[PBEsol] LuGaB2O6 (R-3): electron band mass = 0.58 m_e
[PET-MAD-S 1.6 (machine-learned potential)] Co2CaSi2 (No. 139): atomic volume = 15 Å³ per atom
[SevenNet-l3i5 (machine-learned potential)] SnIn2Sr3Ge (No. 44), on the lattice of Sr3Al2SnGe (remark: without LO-TO splitting): highest phonon wavenumber at q = 0 (without LO–TO splitting) = 188 cm-1
[r²SCAN+rVV10] WOF3 (Cmcm), +2.4% biaxial strain in the (100) plane, other dimensions held (remark: without LO-TO splitting): highest phonon wavenumber at q = 0 (without LO–TO splitting) = 791 cm-1
[MACE-MPA-0 (machine-learned potential)] Cu5S4Te (No. 160): atomic volume = 19 Å³ per atom
[r²SCAN] Cd2KCsSPo2 (No. 8): hole effective mass (harmonic mean over directions) = 0.422 m_e, highest Gamma-point phonon wavenumber of the calculated cell = 310.5 cm-1, energy of mixing ΔE_mix (reference states: Cs2Cd2SPo2 and K2Cd2SPo2, both in space group C2/m) = 2.438 meV per atom
[SevenNet-0 (machine-learned potential)] MgCN2 (No. 166), +1.5% biaxial strain in the (0001) plane: strain-induced change in total energy = 1.985 meV per atom, average in-plane stress (tensile positive) = 1.864 GPa
[r²SCAN+SOC] Sr2RaS3 (No. 164): theoretical electronic band gap = 2.7 eV
[rVV10] Sc3BiS2Te4 (No. 160): lowest ω_opt(Γ) (< 0 if imaginary) = 17.87 cm-1
[LDA] AlGaIn2P4 (No. 25): heat of formation = -0.4 eV per atom
[N12] AgPtPd2 (No. 123): electronic density of states near the Fermi level (within about 0.2 eV) = 1.439 states/eV per atom, mean magnitude of the group velocity on the Fermi surface = 2.451 10⁵ m/s, GH = 54.62 GPa, modulus of elasticity (Hill average) = 148.2 GPa, elastic constant C11 = 283.6 GPa, elastic constant C12 = 92.51 GPa
[r²SCAN] AuLaO3 (No. 167): atomic volume = 14 Å³ per atom [lab value: AuLaO3 (Pbcm): volume 15.02 Å³/atom (diffraction)]
[SevenNet-l3i5 (machine-learned potential)] Zn4HgCdS4Se2 (No. 8): transverse sound velocity vt of the polycrystalline aggregate = 2.015 km/s, elastic Debye temperature θD = 236.2 K
[r²SCAN] Rh3Sb (No. 139): heat of formation = -0.2 eV per atom
[r²SCAN] BaHfP2O8 (P-3m1), -1.5% biaxial strain in the (0001) plane: lowest ω_opt(Γ) (< 0 if imaginary) = -113.8 cm-1, ⟨ε∞⟩ = 2.854, static refractive index n(0) averaged over directions = 1.690, optical birefringence (extraordinary minus ordinary) = 0.018
[MACE-MPA-0 (machine-learned potential)] PdCu2 (C2/m): atomic volume = 13 Å³ per atom
[HSE06] La2CaSiO6 (No. 148): theoretical minimum direct band gap = 6.354 eV
[PBEsol] Pt2Sn2S2Te5Se (No. 8): bulk modulus K = 45 GPa
[r²SCAN] Al3InAs2Sb2 (No. 160), +3% biaxial strain in the (0001) plane: lowest ω_opt(Γ) (< 0 if imaginary) = 43.05 cm-1
[r²SCAN] SnZrBa2O6 (No. 225), at 1.5 GPa: atomic volume = 14 Å³ per atom
[r²SCAN] Al2Rh3Ba (No. 191): theoretical electronic band gap = 0.0 eV
[PBEsol] NbTaGe2Si2 (No. 12): theoretical electronic band gap = 0.0 eV
[r²SCAN] ZrLi2Ag2O4 (No. 12): electron band mass = 0.46 m_e
[SevenNet-0 (machine-learned potential)] Rb2Ca2SbBi (No. 99), +3% uniaxial strain along [100], other dimensions held: strain-induced change in total energy = 3.310 meV per atom, uniaxial stress σ (positive in tension) = 0.817 GPa